Computed values

Ti5Rh4In (P4/mmm) was studied in r2SCAN, where its bulk modulus B equals 159 GPa.
ScInTe3 (Cmc2_1) was studied in GW (G0W0 from r2SCAN), where its theoretical smallest direct band-gap energy Eg,dir equals 1.57 eV, its renormalisation factor Z at the valence-band maximum equals 0.76, its spectral weight of the quasiparticle peak at the CBM equals 0.74, its bandgap calculated with spin–orbit coupling (SOC) equals 1.22 eV and its theoretical minimum direct band gap with spin-orbit coupling equals 1.32 eV.
CsSrMn2Br8 (P-3) was studied in HSE06, where its maximum absolute local magnetic moment on Mn (atomic-sphere integration) equals 4.29 μ_B.
Within r2SCAN, Ba2Pd6InP (R-3m) is found to have an In 5p electron count per atom (filled states) of 2.3, an In 5p-band center vs. EF (occupied states) of -2.28 eV, a P 3p electron count per atom (filled states) of 3.8 and a P 3p-band center vs. EF (occupied states) of -4.02 eV.
Within HSE06, Rb2Li2TiS4 (P4_2/mcm) is found to have a theoretical smallest direct band-gap energy Eg,dir of 3.37 eV and a bandgap calculated with spin–orbit coupling (SOC) of 3.32 eV.
Within r2SCAN, AgZnGa2 (C2/c) is found to have a reflectivity at 450 nm of 76 %, a reflectivity at 550 nm of 78 %, a reflectivity at 633 nm of 78 % and a reflectivity at 650 nm of 78 %.
Within r2SCAN+U, Cs9Fe2O8 (C2/c) is found to have a mean net atomic charge of Cs from Bader analysis of 0.79 e, a mean net atomic charge of Fe from Bader analysis of 1.70 e and a mean net atomic charge of O from Bader analysis of -1.32 e.
BaPdO(AsO4) (C2/c) was studied in r2SCAN shifted to the HSE06 gap, where its nc(589 nm) equals 0.97, its RI (589 nm, ⊥ bc plane) equals 1.84 and its real part of the refractive index for E ∥ b at 589 nm equals 2.05.
Within r2SCAN, olivine magnesium orthogermanate is found to have a shear modulus G of 74.5 GPa, a Young's modulus of 186 GPa, a Poisson's ratio ν of 0.25, a ρ_calc of 4.04 g/cm³, a K of 121 GPa and a universal anisotropy index A^U of 0.29. Experiment gives it a shear modulus of 72 GPa (olivine, single crystal, 298 K, isotropic average), a density of 4.02 g/cm³ (orthorhombic) and a bulk modulus of 120 GPa (Brillouin spectroscopy).
Within r2SCAN, YMg2As2 (P-3m1) is found to have a PDOS(EF) of yttrium 4d orbitals per eV per atom of Y of 1.02, a PDOS(EF) of arsenic 4s orbitals per eV per atom of As of 0.010 and a PDOS(EF) of arsenic 4p orbitals per eV per atom of As of 0.071.
MnTe2S6 (C2/m) was studied in r2SCAN+rVV10, where its E(VB) − E(VB−1) in the spin channel of the valence-band maximum equals 0.46 eV.
Ca3La2Rh2 (C2/m) was studied in r2SCAN, where its shear modulus G equals 17.3 GPa, its Young's modulus equals 43.8 GPa, its Poisson's ratio ν equals 0.27, its ρ_calc equals 4.71 g/cm³, its K equals 30.6 GPa and its universal anisotropy index A^U equals 0.26.
Cs3NaNp2O9 (P-3m1) was studied in r2SCAN, where its theoretical minimum direct band gap with spin-orbit coupling equals 0.62 eV.
Mg3Ru2Ga3 (P-62m) was studied in r2SCAN, where its theoretical E_gap equals 0.00 eV.
Ba2InSn3 (Fmmm) was studied in r2SCAN, where its absorptive part ε2 of the interband dielectric function averaged from 800 to 2500 nm equals 21.
Li2ScAsSe4 (P2/m) was studied in r2SCAN shifted to the HSE06 gap, where its long-wavelength refractive index equals 3.23, its optical dielectric constant equals 10.4, its index of refraction at 589 nm equals 3.97, its long-wavelength birefringence equals 0.368, its Δn(589 nm) equals 0.915 and its E_onset (direct absorption, α = 1/μm) equals 2.21 eV.
Tl3Ni2CoF9 (P-3m1) was studied in r2SCAN+U, where its avg. spin mag. moment per Ni (own + induced) equals 2 μ_B and its avg. spin mag. moment per Co (own + induced) equals 3 μ_B.
Np2ClF5 (Immm) was studied in r2SCAN, where its magnetic moment equals 0.00 μ_B/atom.
Within r2SCAN+rVV10, SrSb3 (C2/m) is found to have a density of states at the Fermi energy including spin-orbit interaction of 0.15 per eV per atom.
Rb2NaCrF6 (Fm-3m) was studied in r2SCAN+U, where its valence-band effective DOS at 300 K equals 3.3e+21 per cm³, its E(VB) − E(VB−1) in the spin channel of the valence-band maximum equals 0.00 eV and its energy separation between the spin-up and spin-down valence-band maxima equals 2.19 eV.
Ba3Sb2S7 (C2/c) was studied in r2SCAN+rVV10, where its mean net atomic charge of Ba from Bader analysis equals 1.50 e, its mean net atomic charge of Sb from Bader analysis equals 1.14 e and its mean net atomic charge of S from Bader analysis equals -0.97 e.
La2Mg2Ru (I4/mmm) was studied in r2SCAN, where its interband imaginary permittivity ε″ at 3 eV equals 11 and its interband imaginary permittivity ε″ at 5 eV equals 4.4.
Mg2InAl (P4/mmm) was studied in r2SCAN, where its reflectivity at 450 nm equals 86 %, its reflectivity at 550 nm equals 86 %, its reflectivity at 633 nm equals 83 % and its reflectivity at 650 nm equals 82 %.
Within r2SCAN, Rb4B9Se9 (P-1) is found to have an electron effective mass along an axis tilted 18 degrees from [110] of 0.97 mₑ, an electron effective mass along an axis tilted 6 degrees from [101] of 1.2 mₑ and a conduction-band effective mass along the [1−1−1] axis of 2.4 mₑ.
Ca2Ir7Al12 (P-6) was studied in r2SCAN, where its CIELAB lightness L* equals 75, its a* value equals 0.00, its CIELAB b* equals 7 and its C* equals 7.
Ra2GdCu2CoO7 (Pmmm) was studied in r2SCAN+U, where its shortest Co–O bond length equals 1.79 Å, its shortest Cu–O bond length equals 1.95 Å, its shortest Gd–O bond length equals 2.43 Å and its shortest Ra–O bond length equals 2.79 Å.
Within r2SCAN shifted to the HSE06 gap, RaSnO3 (Pm-3m) is found to have an α_dir(589 nm) of 0.00 per μm and an ideal solar cell efficiency for a 0.5 μm thick absorber with direct absorption only of 15.6 %.
Within r2SCAN, alpha-Mg4B2S6O25 is found to have a shortest B–O bond length of 1.35 Å, a shortest S–O bond length of 1.45 Å and a shortest Mg–O bond length of 2.00 Å.
Within r2SCAN+U shifted to the HSE06 gap, Li2AgVCl6 (R3) is found to have a theoretical absorption onset relative to the band gap of 0.03 eV, an E_onset (direct absorption, α = 10/μm) of 4.34 eV, an α_dir(589 nm) of 0.00 per μm and an ideal solar cell efficiency for a 0.5 μm thick absorber with direct absorption only of 7.7 %.
BaCd2 (Imma) was studied in r2SCAN, where its interband imaginary permittivity ε″ at 3 eV equals 8.4 and its interband imaginary permittivity ε″ at 5 eV equals 2.9.
Within r2SCAN+rVV10, C2H8CuMoN2O4 (P2_1/c) is found to have a copper electric field gradient (Vzz) of -11.1 ×10²¹ V/m², a (Vxx − Vyy)/Vzz at the Cu site of 0.12, a magnitude of the Cu quadrupole coupling constant of 59.1 MHz, a highest-frequency Cu NQR line of 29.6 MHz, a molybdenum electric field gradient (Vzz) of 3.38 ×10²¹ V/m² and a (Vxx − Vyy)/Vzz at the Mo site of 0.81.
Within r2SCAN, VFePt3 (C2/c) is found to have a cell volume per atom of 14.4 Å^3/atom.